Simulation summary

PBEsol predicts that ScInN₂ (R3̄m) has a bulk modulus K of 197 GPa.

PBE+D3(BJ) predicts that MgLi2O2 (P-3m1) has a bulk modulus K of 118 GPa.

PBEsol gives alpha-Sn (Fd3̄m) a bulk modulus K of 42 GPa. Experimentally, Sn (Fd-3m) has a bulk modulus of 43 GPa (diamond cubic (alpha)).

PBEsol predicts that InI (Cmcm) (2 GPa) has a bulk modulus K of 32 GPa.

SevenNet-0 (machine-learned potential) predicts that BeZnS₂ (P3m1) has a bulk modulus K of 76 GPa.

MACE-MPA-0 (machine-learned potential) gives AlRhCu₆ (P6̄m2) a bulk modulus K of 143 GPa.

PET-OMAD-S (machine-learned potential) gives ZnAlInSe₄ (I4̄) a bulk modulus K of 36 GPa.

PBEsol predicts that zinc-blende BP (-1% axial strain in the [111] direction) has a bulk modulus K of 175 GPa. Measurements on unstrained BP (F-43m) find a bulk modulus of 172 GPa.